DFT results

1. zirconium nitride bromide, atomically thin sheet, in-plane strain: -1%, biaxial: PBEsol hole mass (harmonic mean over directions) 1.794 m_e, energy relative to the unstrained cell 3.049 meV/atom, mean in-plane stress, positive in tension -2.394 N/m
2. CuAlSi2N4 (I-4): PET-OMAD-S+D3(BJ) (machine-learned potential) (remark: without LO-TO splitting) highest zone-center phonon frequency 885 cm-1
3. Rb2AuAlF6 (Fm-3m): PBEsol volume 15.7 Å³/atom
4. MgCdZn2S4 (P3m1), -0.75% [11-20] uniaxial strain: PBE+D3(BJ)+U mean electron effective mass 0.20 m_e
5. alpha-CsPbI3 (Pm-3m): PBE formation energy -1.14 eV/atom; vs experimental value: CsPbI3 (Pnma): formation enthalpy -538.9 kJ/mol (solution calorimetry in DMSO)
6. ZrMoN2 (P-3m1), -2% [1-100] uniaxial strain: LDA density of states within about 0.2 eV of the Fermi level 0.300 states/eV per atom, mean Fermi velocity 3.588 10⁵ m/s, energy relative to the unstrained cell 5.330 meV/atom, uniaxial stress, positive in tension -8.049 GPa
7. Y4Sb2Se3 (P-43m): PBE (remark: doubtful: the gap is so narrow that the bands may be crossed or inverted) theoretical band gap 0.05 eV
8. PrCoP2 (Cmce): PBE lattice constant a 5.277 Å, lattice constant b 5.307 Å, lattice constant c 20.30 Å
9. L10 NiZn: PET-OMat-S (machine-learned potential) volume 12.0 Å³/atom; vs experimental value: volume 12.19 Å³/atom (diffraction)
10. orthorhombic iron tetraboride, (100) in-plane biaxial strain of -2.4%, no out-of-plane cell relaxation: LDA density of states within about 0.2 eV of the Fermi level 0.310 states/eV per atom, energy relative to the unstrained cell 20.98 meV/atom, mean in-plane stress, positive in tension -21.66 GPa
11. NaLiTaNbO6 (C2): PBE (remark: doubtful) mean electron effective mass 3.21 m_e
12. ordered Sn0.25Ge0.75Te (Cm): BLYP theoretical smallest direct gap 0.316 eV
13. TaNb2VO10 (Pm): PBEsol volume 13.4 Å³/atom
14. wurtzite zinc oxide (P63mc), +2% [1-100] uniaxial strain: PW91 volume 12.2 Å³/atom; vs experimental value: unstrained ZnO (P63mc): volume 11.90 Å³/atom (298 K, diffraction)
15. PZT 50/50 (P4/mmm), initial space group P4/mmm: PBE formation energy -2.34 eV/atom
16. ordered Ba0.75Ca0.25 (P63/mmc): PET-OMAD-S (machine-learned potential) formation energy 0.01 eV/atom
17. fluorite-type silica: rSCAN theoretical band gap 2.16 eV; vs experimental value: SiO2 (quartz, P3121): band gap 9.0 eV (approximate)
18. Li2CdZnP2 (R3m): HSE06@PBE theoretical band gap 1.62 eV
19. ordered MoTe1.5S0.5, atomically thin sheet: Stillinger-Weber (force field) (remark: without LO-TO splitting) highest zone-center phonon frequency 458 cm-1
20. VCoSi (F-43m), (001) in-plane biaxial strain of +3%, no out-of-plane cell relaxation: LDA theoretical band gap 0.42 eV
21. L10 CoNi (P4/mmm), 10 GPa: r2SCAN net magnetic moment 1.26 μB/atom; vs experimental value: Co0.5Ni0.5 (alloy, Fm-3m) at ambient pressure: saturation moment per atom 1.14 μB
22. CuAu-ordered Ga2AsSb (P-4m2): PET-OMat-S (machine-learned potential) shear modulus (Hill average) 32.82 GPa, Young's modulus (Hill average) 81.18 GPa, elastic constant C11 100.5 GPa, elastic constant C12 18.36 GPa, elastic constant C13 35.93 GPa, elastic constant C33 80.89 GPa
23. InGa2AlP4 (Pm): PBEsol volume 21.7 Å³/atom
24. SrCuP (P63/mmc): LDA (remark: doubtful) density of states within about 0.2 eV of the Fermi level 0.109 states/eV per atom
25. PdPtGe (Pm), biaxial ε∥ = +1.6%, (010) plane: PET-OMAD-S (machine-learned potential) volume 15.0 Å³/atom
26. Nb2WCrN4 (Amm2): PET-OMat-S (machine-learned potential) (remark: without LO-TO splitting) highest zone-center phonon frequency 649 cm-1
27. wurtzite GaP (P63mc), -0.5% biaxial strain in the (0001) plane: PBE+D4 volume 19.9 Å³/atom; vs experimental value: unstrained GaP (F-43m): volume 20.24 Å³/atom (diffraction)
28. CdZnSSe (Pmm2), +1.2% [010] uniaxial strain: PBE theoretical band gap 0.97 eV; vs experimental value: Cd0.5Zn0.5S0.5Se0.5 (wurtzite, P63mc): band gap 2.43 eV (film, 300 K, optical transmission)
29. Ga2Al2GeO8 (C2/m), +2.4% [001] uniaxial strain: PBE mean electron effective mass 0.31 m_e
30. HfSiGe2 (P-4m2): r2SCAN density 5.902 g/cm³, mean distance to the nearest neighbour 2.480 Å, lattice constant a 4.015 Å, lattice constant c 6.140 Å, mean distance from the Hf site to its 4 nearest neighbours 2.633 Å
31. CdZnCl4 (C2/m): r2SCAN+D3(BJ) theoretical smallest direct gap 4.590 eV
32. MgZn2O3 (P63mc): r2SCAN volume 11.8 Å³/atom